Computed values

Fe1 Pd2 Pt1 in Fmmm, orthorhombic, no spin | BLYP | D(E) averaged from about 0.4 eV below to about 0.4 eV above EF: 1.933 states/eV per atom
alpha-cristobalite SiO2 in P41212, -1.5% biaxial strain in the (001) plane | HSE03 | calculated band gap Eg: 7.2 eV [experiment: unstrained SiO2 (phase not stated): band gap = 9.0 eV (300 K)]
K1 La1 O6 Zr2 in Pmm2, orthorhombic, at 6 GPa | PBEsol | a: 4.034 Å | unit-cell parameter b: 8.209 Å | c-axis lattice parameter: 4.051 Å | calculated density: 5.650 g/cc | average distance from each atom to its closest neighbor: 2.163 Å | minimum first-shell distance around K: 2.824 Å
As2 Ga2 Sc1 Ta1 in F222, orthorhombic | SevenNet-l3i5 (machine-learned potential) | minimum optical phonon frequency ω_min at the Γ point (imaginary modes negative): 67.68 cm⁻¹
Co2GaAl in P4/mmm, +2% biaxial strain in the (110) plane | AM05 | average volume per atom: 12 Å3/atom
hexagonal Pt2Si | PBEsol | D(E) averaged from about 0.2 eV below to about 0.2 eV above EF: 0.205 states/eV per atom
tetragonal Ta5Si3, started as I4/mcm | MACE-MPA-0 (machine-learned potential) | average volume per atom: 16 Å3/atom [experiment: volume = 15.44 Å³/atom (diffraction)]
MgSr2TeO6 in P4/mmm, at 2 GPa | r2SCAN | a: 3.939 Å | c-axis lattice parameter: 8.199 Å | calculated density: 5.523 g/cc | average distance from each atom to its closest neighbor: 2.048 Å | minimum first-shell distance around Mg: 1.970 Å | largest Mg–ligand distance in the first coordination shell: 1.970 Å
Bi1 Nb1 in I4_1md, tetragonal, -1.6% biaxial strain in the (001) plane | PBE | a: 3.793 Å | c-axis lattice parameter: 12.84 Å | calculated density: 10.86 g/cc | average distance from each atom to its closest neighbor: 2.877 Å | minimum first-shell distance around Nb: 2.877 Å | largest Nb–ligand distance in the first coordination shell: 2.881 Å
As2 Pb1 Sn1 in R3m, rhombohedral | PBE+D3(BJ) | average volume per atom: 34 Å3/atom
Ag1 Bi3 Na2 S6 in C2/m, monoclinic, +1% biaxial strain in the (001) plane | LDA (remark: doubtful) | hole conductivity effective mass (directional harmonic mean): 0.457 m_e
iron pyrite (FeS2) | PBE (remark: doubtful) | hole conductivity effective mass (directional harmonic mean): 1.726 m_e
Mg2 O3 Zn1 in P-3m1, trigonal, +3% uniaxial strain along [0001], other dimensions held | revPBE+D3(BJ) | hole conductivity effective mass (directional harmonic mean): 1.082 m_e | E(ε) − E(0): 8.248 meV atom⁻¹ | uniaxial normal stress (compression negative): 9.418 GPa
Pb2 Se2 Sn1 Te1 in P-3m1, trigonal | SevenNet-l3i5 (machine-learned potential) | bulk modulus B: 43 GPa
As1 B4 Ga1 P4 in R3m, rhombohedral | SevenNet-0 (machine-learned potential) (remark: without LO-TO splitting) | highest phonon wavenumber at q = 0 (without LO–TO splitting): 681 cm⁻¹
Co2 Pt2 Si1 Ti3 in Pm, monoclinic | PBEsol | average volume per atom: 14 Å3/atom
S5 Se1 W3, sheet, +2.25% uniaxial strain along a shortest lattice vector | HSE06@PBE | calculated band gap Eg: 2.1 eV
Cu2AuAl in Fm-3m | PET-OMat-S (machine-learned potential) | minimum optical phonon frequency ω_min at the Γ point (imaginary modes negative): 145.3 cm⁻¹
As2 Ga1 In3 N2 in P-4m2, tetragonal, -2% biaxial strain in the (100) plane | MACE-MPA-0 (machine-learned potential) | E(ε) − E(0): 4.894 meV atom⁻¹ | mean in-plane normal stress in the tension-positive convention: -1.928 GPa
MgZnTe2 in P-4m2 | PBEsol | calculated band gap Eg: 1.5 eV
D023 TiAl3 | PBEsol | average volume per atom: 15 Å3/atom
Mo7 Rh1 in Amm2, orthorhombic | SCAN | D(E) averaged from about 0.2 eV below to about 0.2 eV above EF: 0.909 states/eV per atom
TiWCN in R3m | PBE | ΔEf: -0.7 eV atom⁻¹
C7 Si1 in P-43m, cubic, +1% biaxial strain in the (001) plane | PBE | average volume per atom: 7 Å3/atom